- AgGaS₂ [No. 115]: TPSS formation energy per atom -0.45 eV atom⁻¹; vs measured: AgGaS2 (I-42d): formation enthalpy -302.8 kJ/mol (298 K, EMF)
- Hf₂TaWSi₂ [No. 31], superlattice period 2 + 2: SG4 calculated bandgap energy 0.00 eV
- Hf₄PdCu [No. 65]: MS-PBEl (remark: doubtful: it includes the strain energy of another functional's geometry) formation energy per atom -0.36 eV atom⁻¹
- Lu₆Al₂CO [No. 123], superlattice period 2 + 2: PBEsol atomic volume 19.7 Å3/atom
- Cd2TaN3 [Cmc21]: r2SCAN harmonic average of the effective mass of holes over crystal directions 1.435 m₀
- Mn₂FeNi [No. 65]: PBEsol (remark: doubtful) atomic volume 10.3 Å3/atom
- Ba₂CuAs [No. 225]: r2SCAN electron band mass 0.17 m₀
- ScTiCuAl₃ [No. 187], superlattice period 2 + 2: OFR2 atomic volume 16.2 Å3/atom
- TaMoN [No. 129]: PBEsol atomic volume 12.2 Å3/atom; vs measured: volume 12.34 Å³/atom (diffraction)
- ordered RhAl₀.₅Ga₀.₅ [No. 166], superlattice period 4 + 4: PBEsol formation energy per atom -0.90 eV atom⁻¹
- ordered Hf₀.₅Zr₀.₅B₂ [No. 191], superlattice period 1 + 1: PBEsol formation energy per atom -1.08 eV atom⁻¹
- inverse Heusler Fe₂CoGe: r2SCAN mean density of states in a window of roughly ±0.4 eV centred on EF 0.632 states/eV per atom, spin polarization near EF -35.61 %, highest spin magnetic moment among all atomic sites 2.812 Bohr magnetons